First-principles data

Cu2GaPSe4 (I-42m) was studied in PET-OMat-S (machine-learned potential), where its volume equals 23.2 Å³/atom.

Within PET-MAD-S 1.6 (machine-learned potential), Be2CdZnSe2S2 (C2) is found to have a volume of 19.5 Å³/atom.

In the lab, Se (P3221) shows a smallest direct gap of 1.95 eV (at an unstated temperature). Within DFT-LDA, selenium (C2/m) is found to have a calculated minimum direct band gap of 0.785 eV.

Within HSE06 hybrid DFT, ZrRuAl2 (F-43m) is found to have a calculated minimum direct band gap of 0.638 eV.

Ca6MgCd3InGa (I4mm) was studied in r²SCAN+D3(BJ), where its volume equals 27.0 Å³/atom.

NiWB2 (Pm) was studied in PBEsol+DMFT, where its largest long-lived d-shell local moment in the paramagnetic state equals 0.065 μB, its max. d-shell μ_inst equals 1.065 μB and its mass enhancement m*/m equals 1.110.

Li4ZrS4 (I-42m) was studied in SevenNet-l3i5 (machine-learned potential), where its lowest zone-centre optic mode frequency (negative when imaginary) equals 115.0 1/cm.

HfTiSnPtSe8 (P2/m) was studied in PET-MAD-S 1.6 (machine-learned potential) (remark: doubtful: it includes the strain energy of another functional's geometry), where its enthalpy of formation equals -0.86 eV per atom.

La3Tl2Ga (P-3m1) was studied in HSE03, where its density of states N(E) averaged over approximately EF ± 0.4 eV equals 0.611 states/eV per atom.

MgIr3 (Imm2) (-2.25% biaxial strain parallel to (001), zero out-of-plane strain) was studied in HSEsol, where its density of states N(E) averaged over approximately EF ± 0.2 eV equals 0.316 states/eV per atom, its average vF equals 7.783 10⁵ m/s, its E_strain equals 33.63 meV per atom and its average in-plane stress (tensile positive) equals -18.30 GPa.

Within GGA-PBEsol, SrAgSi (P6_3/mmc) is found to have an elastic tensor component C33 of 67.84 GPa, an elastic tensor component C44 of 28.11 GPa, a Poisson's ratio from the Hill-averaged bulk and shear moduli of 0.303, a longitudinal acoustic velocity (polycrystalline average) of 4.265 km/s, a vt (polycrystal) of 2.269 km/s and a θD from elastic constants of 260.1 K.

lithium niobite (P6_3/mmc) (ε_biax = -1% in the (10-10) plane) was studied in PET-OMat-S+D3(BJ) (machine-learned potential) (remark: without LO-TO splitting), where its top zone-centre optical mode equals 706 1/cm.

Within DFT-LDA, Mg2Ag6B (Fm-3m) is found to have an enthalpy of formation of 0.05 eV per atom.

Mo6RhAl (Pm-3) was studied in r2SCAN meta-GGA, where its ρ equals 9.648 g/cc, its ⟨dNN⟩ equals 2.531 angstrom, its a equals 4.952 angstrom and its average distance from the Rh site to its 12 nearest neighbors equals 2.774 angstrom.

Within r2SCAN meta-GGA, CdPbSe2 (Pmc21) is found to have an electron effective mass m* of 0.47 m₀.

ε-indium(III) sulfide (ε_biax = +1% in the (10-10) plane) was studied in GGA-PBEsol, where its E_strain equals 1.492 meV per atom and its average in-plane stress (tensile positive) equals 1.088 GPa.